Calculated properties

With MACE-MPA-0 (machine-learned potential), we obtain for Ce$_{2}$CuO$_{4}$ (I4/mmm, no. 139) a lowest zone-center optical phonon frequency (negative if imaginary) of 67.16 1/cm.

With v2-sregTM, we obtain for Np (P4/nmm) (+2% biaxial strain in the (001) plane) an electronic density of states near the Fermi level (within about 0.2 eV) of 2.344 states/eV per atom and a Fermi velocity averaged over the Fermi surface of 1.935 10⁵ m/s.

With GFN1-xTB (tight binding), we obtain for GeC (germanium carbide) (P3m1, no. 156) a theoretical direct band gap of 3.014 eV.

Calculations on W$_{2}$MoCo$_{3}$ (Pmm2, no. 25) (at 1.5 GPa) with HSE06 yield a theoretical bandgap of 0.00 eV.

Calculations on C7H3ClN2O2 (P-1) (+1.5% biaxial strain in the (001) plane) with rVV10 yield a total energy per atom referenced to zero strain of 0.305 meV per atom and an avg. in-plane stress (+ = tension) of 0.260 GPa.

With PBEsol, we obtain for Sc$_{6}$ZnS$_{2}$ (P$\bar{6}$2m, no. 189) (P-62m order with 67% unlike pairs) an E$_{form}$ of -0.86 eV/atom.

With rVV10, we obtain for VTi$_{4}$S$_{6}$Se$_{4}$ (P3m1, no. 156) (on the lattice of VSn4S6Se4) a net magnetic moment μ of 0.07 Bohr magnetons per atom.

With PET-OMat-S (machine-learned potential), we obtain for Ti$_{3}$Rh$_{2}$Cu$_{2}$Al (Pmm2, no. 25) a K$_{0}$ of 136 GPa.

Calculations on Sc$_{3}$Ir$_{2}$Ag$_{3}$ (P$\bar{6}$2m, no. 189) with PBEsol yield an electronic density of states near the Fermi level (within about 0.2 eV) of 0.469 states/eV per atom, a VRH shear modulus G of 46.61 GPa, an E$_{VRH}$ of 123.8 GPa, a C$_{11}$ of 192.3 GPa, a C$_{12}$ of 96.24 GPa and a C$_{13}$ of 90.64 GPa.

Calculations on H$_{4}$MnNBr$_{3}$ (P6$_{3}$, no. 173) with r2SCAN (remark: not the ground state) yield a net magnetic moment μ of 0.56 Bohr magnetons per atom.

With PBEsol, we obtain for Cu$_{10}$AlPt (P$\bar{6}$2m, no. 189) (on the lattice of Cu10AlIn) (remark: doubtful) an index of refraction n for 589 nm light of 1.794.

With PET-MAD-S 1.6+D3(BJ) (machine-learned potential), we obtain for SrSiV$_{2}$O$_{8}$ (P$\bar{3}$m1, no. 164) a V/N of 13.2 Å³/atom.

With r2SCAN+D3(BJ), we obtain for C$_{2}$N$_{4}$O$_{4}$S$_{3}$ (C2/c, no. 15) (-2% biaxial strain in the (001) plane) a harmonic mean of the directional hole effective masses of 3.226 m₀, a total energy per atom referenced to zero strain of 1.045 meV per atom and an avg. in-plane stress (+ = tension) of -0.605 GPa.

With WC, we obtain for Hf3VFe4 (P4/mmm) an E$_{form}$ of -0.26 eV/atom.

With r2SCAN, we obtain for CuAlO$_{2}$ (copper aluminum oxide) (R3m, no. 160) an electronic density of states near the Fermi level (within about 0.2 eV) of 0.353 states/eV per atom and a Fermi velocity averaged over the Fermi surface of 1.137 10⁵ m/s.

With WC, we obtain for Na$_{2}$H$_{4}$ScO$_{4}$Cl (P4/nmm, no. 129) (on the lattice of Na2H4AlO4Cl) a theoretical bandgap of 4.71 eV.

With vdW-DF-cx, we obtain for Ca$_{2}$PdPt$_{5}$Al$_{4}$ (Cmmm, no. 65) a V/N of 17.7 Å³/atom.

Calculations on Pb$_{2}$H$_{6}$Zn (P2$_{1}$/c, no. 14) with r2SCAN+rVV10 yield a harmonic mean of the directional hole effective masses of 0.417 m₀.

Calculations on Ca5Cd2 (C2/c) with optPBE-vdW (remark: doubtful: it includes the strain energy of another functional's geometry) yield an E$_{form}$ of -0.21 eV/atom.

With PET-OMat-S+D3(BJ) (machine-learned potential), we obtain for C2H8MgN2O4Se2 (P21/c) (at 8 GPa) a V/N of 9.4 Å³/atom.

Calculations on Cu4BeZnGe2Se6Te2 (Pm) (+1.6% biaxial strain in the (001) plane, other dimensions held) with HSE06 yield a theoretical bandgap of 0.43 eV.

With PBEsol, we obtain for Ba$_{4}$BiI$_{5}$ (Immm, no. 71) a harmonic mean of the directional hole effective masses of 0.503 m₀.

With r2SCAN, we obtain for zinc-blende tantalum nitride a V/N of 13.3 Å³/atom. In experiments on TaN (P6/mmm), the volume is 11.28 Å³/atom (diffraction).

Calculations on CaLa$_{2}$Ag$_{6}$ (P6/mmm, no. 191) (-1.6% uniaxial strain along [11-20]) with PET-OMat-S (machine-learned potential) yield a total energy per atom referenced to zero strain of 0.901 meV per atom and a tension-positive uniaxial stress of -0.686 GPa.

Calculations on Pt$_{2}$AgNiSi$_{4}$ (Pm, no. 6) (-1.5% biaxial strain in the (001) plane) with r2SCAN yield a V/N of 14.6 Å³/atom.

With HSE06, we obtain for BiO$_{2}$ (bismuth dioxide) (C2/c, no. 15) a theoretical bandgap of 2.16 eV. As measured, it has an optical gap of 2.0 eV (at an unstated temperature).

With r2SCAN+D3(BJ), we obtain for C$_{4}$H$_{5}$N$_{3}$O$_{2}$ (P1, no. 1) (-2% uniaxial strain along [010]) (remark: doubtful: it relaxed to a cell whose proportions differ from the given one's by over 8%) a theoretical bandgap of 2.48 eV.

Calculations on Ag5NiSn2 (R3m) with PBEsol+DMFT yield a largest persistent d-electron local moment in the paramagnet of 0.088 μB, a maximum equal-time d-shell moment of 0.934 μB and a m*/m$_{band}$ of 1.187.

Calculations on Mn$_{2}$NiGaN (P4/mmm, no. 123) with r2SCAN-L yield an electronic density of states near the Fermi level (within about 0.2 eV) of 0.495 states/eV per atom, a spin polarization ratio near the Fermi energy of -13.23 % and a maximum spin magnetic moment on a single atom of 1.974 μB.

With rVV10, we obtain for C$_{18}$H$_{14}$O$_{2}$Se$_{2}$ (P$\bar{1}$, no. 2) a VRH shear modulus G of 4.79 GPa, an E$_{VRH}$ of 12.97 GPa and a VRH Poisson's ratio of 0.354.

Calculations on HgZn6Te7 (R3m) with MACE-MPA-0 (machine-learned potential) yield a V/N of 30.8 Å³/atom.

Calculations on PtNi$_{3}$ (I4/mmm, no. 139) with PBEsol+SOC yield a theoretical bandgap of 0.00 eV.